Computed values

| compound | space group | system | functional | remark | result | experiment |
|---|---|---|---|---|---|---|
| Ga₂AlP₂Sb | P3m1 | - | r2SCAN+rVV10 | - | min. optical phonon freq. at Γ (imag. as negative) 41.77 cm-1 | - |
| Ta₃N₅ (tantalum(V) nitride) | Imm2 | ε_biax = +3% in the (001) plane | PET-OMAD-S+D3(BJ) (machine-learned potential) | - | volume per atom 12 A^3/atom | unstrained Ta3N5 (Cmcm): volume = 12.82 Å³/atom (diffraction) |
| Ge₂HfSnO₆ | I4mm | P = 6 GPa | GLLB-SC | - | calculated lowest direct band-gap energy E_dir 4.063 eV | - |
| KInSe₂ | I4̄2d | biaxially strained by +2% in the (001) plane, cell otherwise fixed | r2SCAN+D4 | - | calculated band gap Eg 1.7 eV | KInSe2 (C2/c): band gap = 2.71 eV (film, UV/visible spectroscopy) |
| Fe₆CoPt | P4/mmm | - | DFT-PBE | - | net spin moment 2.3 μB per atom | - |
| CuAu-ordered silver indium selenide | - | - | DFT (LDA) | without LO-TO splitting | highest optical phonon frequency at Γ 208 cm-1 | AgInSe2 (I-42d): highest zone-centre phonon = 219 cm⁻¹ (single crystal, polarised far-infrared reflectivity at room temperature) |
| gray selenium (Se) | - | - | DFT (LDA) | - | min. optical phonon freq. at Γ (imag. as negative) 135.2 cm-1 | - |
| HfZrGe₂O₈ | I4̄m2 | - | SevenNet-0+D3(BJ) (machine-learned potential) | without LO-TO splitting | highest optical phonon frequency at Γ 863 cm-1 | - |
| Cu₃In₂AlO₆ | C2/m | - | DFT-PBEsol | - | minimum distance from Al to its nearest neighbors 1.903 Å; maximum distance from Al to its first-shell neighbors 2.004 Å | - |
| FeCo₄Ni | P3m1 | ε_biax = +0.5% in the (0001) plane | optB88-vdW | - | density of states N(E) averaged over approximately EF ± 0.2 eV 0.960 states/eV per atom; spin polarization P close to the Fermi level -61.03 %; highest spin magnetic moment among all atomic sites 2.386 μB; strain energy per atom 0.642 meV per atom; ⟨σ∥⟩ (tension positive) 2.031 GPa | - |
| MgZnO2 | R-3m | - | RPBE | - | formation enthalpy -2.0 eV per atom | - |
| TaMoAs₂I₂ | Cm | - | PBE+D3(BJ) | doubtful | density of states N(E) averaged over approximately EF ± 0.2 eV 0.384 states/eV per atom | - |
| PbTi₂HfO₆ | P4/mmm | - | DFT-PBEsol | - | volume per atom 11 A^3/atom | - |
| WTe₂ (tungsten ditelluride) | - | two-dimensional structure, +1.5% equibiaxial in-plane strain | DFT (LDA) | - | hole effective mass mh* harmonically averaged over directions 0.394 m0 | - |
| PtPb₄ | P4/nbm | ε_biax = -1.5% in the (100) plane | DFT-PBE | - | calculated band gap Eg 0.0 eV | unstrained PtPb4 (tetragonal, related to C16, P4/nbm): band gap = 0 eV (a metal, no gap) |
| TaLiS₂ | P6₃/mmc | - | DFT-PBEsol | doubtful: it includes the strain energy of another functional's geometry | formation enthalpy -1.1 eV per atom | - |
| ZrSi (zirconium monosilicide) | Pnma | constrained to the TiSi lattice | DFT-PBE | - | average nearest-neighbor distance ⟨dNN⟩ 2.472 Å; ⟨dNN⟩ (Zr site, 7-fold coordination) 2.632 Å | - |
| SnSi₅C₆ | P3m1 | - | DFT-PBEsol | - | formation enthalpy 0.0 eV per atom | - |
| GeSb₂Te₄ (GST124) | R3m | +3% uniaxial strain parallel to [11̄00] | rev-vdW-DF2 | - | volume per atom 31 A^3/atom | - |
| Ag2CoSnS4 | I-42m | - | DFT-PBEsol | - | net spin moment 0.4 μB per atom | - |
| SbVSe4 | P-6m2 | - | PBE+D3(BJ) | - | net spin moment 0.2 μB per atom | - |
| WSeTe | P6̄m2 | ε_biax = -1.5% in the (0001) plane | r2SCAN+D3(BJ) | - | calculated lowest direct band-gap energy E_dir 0.825 eV | - |
| Sr₂HfZrO₆ | Fm3̄m | - | DFT-PBE | doubtful: it includes the strain energy of another functional's geometry | total-energy difference E − E_Pmna 34.88 meV per atom | - |
| GaInAsBi | Pmm2 | - | PET-OMat-S (machine-learned potential) | - | incompressibility 40 GPa | - |